## yttrium tantalum carbide YTa3C4 [Cmmm]
DFT (r2SCAN) results
remark: 100% if the elements aren't told apart
relative area of the most exposed facet family in the Wulff construction: 68 %

## strontium copper germanide SrCuGe3 [I4mm]
DFT (r2SCAN) results
K_0: 72 GPa

## hexagonal Laves phase HoOs2, (21-30) surface
DFT (r2SCAN) results
WF: 3.65 eV

## Nb2Au3 [I4/mmm], (001) surface
the study of adsorption in HSE06+D4 (starting from r²SCAN's structures) results
HSE06+D4 adsorption energy of hydrogen: -0.01 eV
HSE06+D4 adsorption energy of nitrogen: 1.66 eV
difference in adsorption energies ΔE_ads(H) − ΔE_ads(N) from D4-corrected HSE06: -1.68 eV

## bismuth scandium telluride BiSc3Te2 [Immm]
r²SCAN+rVV10 results
mean linear thermal expansion coefficient at 300 K within the full quasi-harmonic approximation (r2SCAN): 14.5 10⁻⁶/K
r²SCAN fraction of the positive part of CTE(300 K) compensated by modes with γ_i < 0: 0.00 %

## magnesium orthostannate [Pbam]
first-order quasi-harmonic phonons in HSE06 (with r²SCAN's k-mesh correction) results
V(300 K) from first-order QHA with HSE06: 11.19 Å³/atom
proportion of the positive thermal expansion contribution cancelled by negative-Grüneisen phonons at 300 K in HSE06: 0.00 %

## Mg11Cu4In9 intermetallic [Cmmm]
DFT (r2SCAN) results
net spin moment: 0.00 Bohr magnetons per atom

## lithium strontium tantalum oxide LiSr3TaO6 [R-3c]
hybrid DFT (HSE06) results
net spin moment: 0.00 Bohr magnetons per atom

## Nb5Ir7 intermetallic [Pmm2], (012) surface
DFT (r2SCAN) results
surface energy per unit area: 2.62 J m⁻²

## HgSiTe4Tl2 [I-42m]
DFT (r2SCAN) results
formation energy per atom: -0.27 eV per atom

## zirconium copper germanide Zr3Cu4Ge2 [P-62m]
DFT (r2SCAN) results
formation energy per atom: -0.53 eV per atom

## barium cadmium selenide Ba2CdSe3 [Pnma]
hybrid DFT (HSE06) results
calculated direct band gap: 2.58 eV
calculated E_gap with SO coupling: 2.46 eV

## scandium titanium nitride ScTi2N [Cmmm], (100) surface
the study of adsorption in HSE06+D4 (starting from r²SCAN's structures) results
HSE06+D4 adsorption energy of oxygen: -3.46 eV

## AsO5P [P212121]
DFT (r2SCAN) results
cell volume per atom: 11.3 Å³/atom
measured: volume = 11.14 Å³/atom (diffraction)

## Ce2Te5 [Cmcm]
r²SCAN+rVV10 results
elongation of the equilibrium crystal shape: 1.02
flatness of the Wulff polyhedron: 3.14
relative area of the most exposed facet family in the Wulff construction: 59 %
Wulff-averaged surface energy: 0.34 J m⁻²
formation energy ΔE_f for a 5 nm crystallite: -1.210 eV per atom
Wulff shape sphericity Ψ: 0.74

## Sr3(BO3)2 [Pnnm], (001) surface
DFT (r2SCAN) results
surface energy per unit area: 0.82 J m⁻²

## O7Si2V2 [P-1]
r²SCAN+U results
net spin moment: 0.00 Bohr magnetons per atom

## YCu2Te3 [C2/m]
hybrid DFT (HSE06) results
remark: without spin-orbit coupling
calculated electronic band gap: 0.18 eV

## (CH7N4)(C3H2O5N5) [P-1]
r²SCAN+rVV10 results
hole polaron level above the VBM: 1.09 eV
self-trapping energy E_ST of a hole: 0.481 eV

## CsAu4Bi12 intermetallic [Im-3]
r²SCAN+rVV10 results
ρ: 10.81 g/cm^3
E_hull (compound itself excluded from the hull): 6 meV per atom
E_coh per atom: 2.81 eV per atom
total density of states (TDOS) at E_F: 0.39 per eV per atom

## yttrium titanium oxide Y4Ti3O12 [R-3]
DFT (r2SCAN) results
cell volume per atom: 11.3 Å³/atom

## ordered InAs0.25P0.75 [Amm2], (010) surface
the study of adsorption in HSE06+D4 (starting from r²SCAN+rVV10's structures) results
HSE06+D4 adsorption energy of oxygen: 0.89 eV

## erbium copper antimonide Er3Cu3Sb4 [I-43d], (321) surface
DFT (r2SCAN) results
remark: may be polar
surface energy per unit area: 1.15 J m⁻²

## KTO [Pm-3m]
HSEsol results
calculated electronic band gap: 3.55 eV
measured: band gap = 3.6 eV (powder, diffuse reflectance absorption spectroscopy)